Calculations on rhombohedral Cu1 In1 in R-3m, rhombohedral with DFT (PBE) yield a V/N of 19 Å^3/atom.

Calculations on orthorhombic Ge1 O8 Ti3 in Immm, orthorhombic with PET-OMAD-S+D3(BJ) (machine-learned potential) yield a V/N of 10 Å^3/atom.

Calculations on 2H-SiC in P63mc with DFT (PBE) yield a V/N of 11 Å^3/atom. As measured, it has a volume of 10.34 Å³/atom (diffraction).

Calculations on orthorhombic Hf1 O6 Si2 in C222, orthorhombic with DFT (PBEsol) (remark: doubtful) yield a V/N of 17 Å^3/atom.

With DFT (PBEsol), we obtain for NiTa2 in Fm-3m (+1.6% uniaxial strain along [001]) a V/N of 17 Å^3/atom. Experiment gives unstrained NiTa2 (I4/mcm) a volume of 15.55 Å³/atom (diffraction).

Calculations on tetragonal Fe1 La1 Si1 in P4/nmm, tetragonal (uniaxially strained by -1.5% along [001]) with SevenNet-0 (machine-learned potential) yield a V/N of 20 Å^3/atom.

With PET-OMat-S (machine-learned potential), we obtain for tetragonal Cs3 O8 Ta1 in I-42m, tetragonal (under biaxial strain of -1.5% in the (110) plane) a V/N of 20 Å^3/atom.

Calculations on cubic Cl6 Cs2 Re1 in Fm-3m, cubic with DFT (r2SCAN) yield a V/N of 31 Å^3/atom. Measurements on Cl6 Cs2 Re1 (Fm-3m) find a volume of 29.96 Å³/atom (diffraction).

Calculations on rocksalt CaO with SevenNet-0 (machine-learned potential) yield a V/N of 14 Å^3/atom. Experimentally, it has a volume of 13.95 Å³/atom (298 K, diffraction).

With GFN1-xTB (tight binding), we obtain for zincblende SnGe a V/N of 28 Å^3/atom.

Calculations on Au in Fm-3m with PET-MAD-S 1.6 (machine-learned potential) yield a V/N of 18 Å^3/atom. As measured, it has a volume of 16.96 Å³/atom (diffraction).

Calculations on orthorhombic Hf1 Pt1 Si1 in Pnma, orthorhombic with PET-OMat-S (machine-learned potential) yield a V/N of 16 Å^3/atom. Measurements on it find a volume of 15.91 Å³/atom (diffraction).

Calculations on HfNb2CN2 in P3m1 (+3% biaxial strain in the (0001) plane) with DFT-LDA yield a V/N of 11 Å^3/atom.

With DFT (PBE), we obtain for monoclinic Mo1 Nb4 W3 in Pm, monoclinic (under biaxial strain of -1.5% in the (001) plane) a V/N of 17 Å^3/atom.

Calculations on AlGaP2 in P-4m2 with DFT (r2SCAN) yield a V/N of 21 Å^3/atom.

With DFT (PBEsol), we obtain for TiNbP2 in P-6m2 (at 6 GPa) a V/N of 18 Å^3/atom.

With WC, we obtain for trigonal S2 Se3 Te1 Zn6 in P3m1, trigonal a V/N of 22 Å^3/atom.

Calculations on trigonal Re2 S1 Se3 in P3m1, trigonal with PBE+D3(BJ) yield a V/N of 18 Å^3/atom.

With PET-OMat-S (machine-learned potential), we obtain for SnSb in P6/mmm (at 6 GPa) a V/N of 26 Å^3/atom. Experiment gives SnSb (Fm-3m) at ambient pressure a volume of 28.79 Å³/atom (diffraction).

With RPBE, we obtain for Ge2TiSnO6 in I4mm (at 6 GPa) a V/N of 13 Å^3/atom.

Calculations on monoclinic Re4 S5 Se3 in Pm, monoclinic with PBE+D3(BJ) yield a V/N of 18 Å^3/atom.

Calculations on C14 TaCo2 in P63/mmc, hexagonal with EAM (force field) yield a V/N of 13 Å^3/atom. In experiments on TaCo2 (Fd-3m), the volume is 12.59 Å³/atom (diffraction).

Calculations on monoclinic Cr5 Li4 O16 V3 in Cm, monoclinic with PBE+U yield a V/N of 10 Å^3/atom.

Calculations on orthorhombic Fe2 Ni1 Pt1 in Cmmm, orthorhombic (under biaxial strain of -1% in the (010) plane) with MACE-MPA-0 (machine-learned potential) yield a V/N of 13 Å^3/atom.